Crystal, Symmetry, Case, Method, Remark, Result, experimental value
tetragonal palladium silicide (Pd2Si), "P4/nmm, tetragonal", -, r²SCAN, -, mean density of states in a window of roughly ±0.2 eV centred on EF 0.126 states/eV per atom; Drude plasma energy ħω_p averaged over directions 3.609 eV; free-carrier plasma energy in the ab plane 3.724 eV; ωp ∥ c 3.366 eV; mean ρ0 × λ over crystal directions 29.40 10⁻¹⁶ Ω m²; ρλ perpendicular to the c-axis 26.89 10⁻¹⁶ Ω m², Pd2Si (P-62m): plasma energy = 2.8 eV (Drude fit to optical constants)
tetragonal TiBaLi2O4, "I-42m, tetragonal", uniaxial [001] strain of +0.75%, rigid-ion Morse (force field), -, volume 13 A^3/atom, -
orthorhombic Co4Ru3Ni, "C222, orthorhombic", -, GGA-PBEsol, -, polycrystalline P-wave velocity 6.642 km/s; transverse acoustic velocity vT in polycrystalline form 3.772 km/s; Debye temperature derived from elastic moduli 554.1 K, -
BaNaAuF6, C2, -, GGA-PBEsol, -, volume 17 A^3/atom, -
MgGe2Zn4O7, R3m, -, MACE-MPA-0 (machine-learned potential), -, volume 14 A^3/atom, -
orthorhombic Mo3Ti5, "Cmmm, orthorhombic", -, SevenNet-0 (machine-learned potential), without LO-TO splitting, highest phonon wavenumber at q = 0 (without LO–TO splitting) 218 cm^-1, -
rhombohedral NiCoGeSi3, "R3m, rhombohedral", -, HSE, -, volume 13 A^3/atom, -
NbVPt8, Cmmm, -, PET-OMat-S (machine-learned potential), -, volume 16 A^3/atom, -
tetragonal ZnCo4La2Ge3, "P-4m2, tetragonal", -, HSE, -, mean density of states in a window of roughly ±0.2 eV centred on EF 0.609 states/eV per atom, -
tetragonal silver indium telluride (AgInTe2), "I-42d, tetragonal", -2.4% (100) biaxial strain, MACE-MPA-0 (machine-learned potential), -, total energy per atom referenced to zero strain 4.021 meV per atom; direction-averaged in-plane stress σip (positive for tension) -0.779 GPa, -
SrY2Al9, R-3m, -, SevenNet-l3i5 (machine-learned potential), -, volume 21 A^3/atom, -
hexagonal Ti4C2SbP, "P-6m2, hexagonal", -, r²SCAN, -, volume 14 A^3/atom, -
rhombohedral InAg5, "R32, rhombohedral", -, HSE, -, mean density of states in a window of roughly ±0.2 eV centred on EF 0.239 states/eV per atom, -
InSbO4, P21/c, -, r²SCAN, -, εs 12, -
cubic CaSiO3 perovskite, Pm-3m, +4.5% biaxial strain in the (110) plane, DFT-LDA, -, total energy per atom referenced to zero strain 56.84 meV per atom; direction-averaged in-plane stress σip (positive for tension) 21.36 GPa, -
tetragonal AlNiRuNb, "I-4m2, tetragonal", -, GGA-PBEsol, -, bulk modulus B0 217 GPa, -
monoclinic Mg3ZnSeTe2S, "Pm, monoclinic", -, PET-MAD-S 1.6 (machine-learned potential), -, transverse acoustic velocity vT in polycrystalline form 2.220 km/s; Debye temperature derived from elastic moduli 244.7 K, -
hexagonal Ca4N2ClI, "P-6m2, hexagonal", uniaxial [11-20] strain of -1%, PET-OMat-S (machine-learned potential), -, "total energy per atom referenced to zero strain 0.709 meV per atom; uniaxial stress (+ tensile, − compressive) -1.086 GPa", -
triclinic SnK2Se3, "P-1, triclinic", -0.5% (001) biaxial strain, r²SCAN, -, volume 34 A^3/atom, -
tetragonal Nb2V, "I4/mmm, tetragonal", -, r2SCAN+SOC, -, volume 16 A^3/atom, -
tetragonal BiIn2Au2Sb, "P-4m2, tetragonal", +3% biaxial (001) strain at constant perpendicular cell length, r²SCAN, -, mean density of states in a window of roughly ±0.2 eV centred on EF 0.372 states/eV per atom; total energy per atom referenced to zero strain 21.62 meV per atom; direction-averaged in-plane stress σip (positive for tension) 4.132 GPa, -
monoclinic Ga2Mg, "C2/c, monoclinic", -, PET-MAD-S 1.6 (machine-learned potential), -, heat of formation -0.1 eV atom⁻¹, "Ga2Mg (phase not stated): formation enthalpy = -27.72 kJ/mol, or -0.09575 eV/atom (derived from measured fusion and liquid mixing enthalpies, fusion and mixing calorimetry)"
cubic ZrCa6Se8, "Fm-3m, cubic", -1.2% (111) biaxial strain, r²SCAN, without LO-TO splitting, highest phonon wavenumber at q = 0 (without LO–TO splitting) 268 cm^-1, -
rhombohedral Ba3Sb2O8, "R-3m, rhombohedral", +1.2% (0001) biaxial strain, r²SCAN, without LO-TO splitting, highest phonon wavenumber at q = 0 (without LO–TO splitting) 774 cm^-1, -
tetragonal Ag3AuNi2, "P4/mmm, tetragonal", -, HISS, -, mean density of states in a window of roughly ±0.2 eV centred on EF 0.234 states/eV per atom; electron spin polarization in an energy window around EF -2.00 %; maximum site-projected spin moment 1.015 μB, -
In5Ga2P5As2, R3m, -, r²SCAN, -, average electron effective mass 0.07 m_e, -
orthorhombic CuAgRuTa, "Pmmm, orthorhombic", -, GGA-PBEsol, -, Voigt-Reuss-Hill Poisson ratio ν_VRH 0.372; polycrystalline P-wave velocity 4.730 km/s; transverse acoustic velocity vT in polycrystalline form 2.137 km/s; Debye temperature derived from elastic moduli 293.5 K, -
tetragonal AlAg2BSe4, "I-4, tetragonal", -, GGA-PBEsol, doubtful: the cell and its end members may not have kept one structure, "E_mix (ref. AgAlSe2 and AgBSe2, both I-42d) 6.369 meV per atom", -
monoclinic TaNbTiN3, "Cm, monoclinic", -, r²SCAN, -, volume 10 A^3/atom, -
hexagonal Mo3W2N5, "P-6m2, hexagonal", -, TM, -, mean density of states in a window of roughly ±0.2 eV centred on EF 0.568 states/eV per atom, -
orthorhombic Au2CaSrP2, "Imm2, orthorhombic", -, PET-OMat-S (machine-learned potential), -, "Hill-averaged shear modulus GH 32.54 GPa; E_Hill 83.66 GPa; highest zone-center phonon frequency of the computed cell 303.8 cm^-1; E_mix (ref. SrAuP and CaAuP, both P63/mmc) 9.850 meV per atom; Voigt-Reuss-Hill Poisson ratio ν_VRH 0.285; polycrystalline P-wave velocity 3.882 km/s", -
rhombohedral CdSrAg2Cl6, "R3, rhombohedral", -, MACE-MPA-0 (machine-learned potential), -, Hill-averaged shear modulus GH 6.34 GPa; E_Hill 17.93 GPa; C11 47.27 GPa; C12 30.21 GPa; C13 28.30 GPa; C33 44.26 GPa, -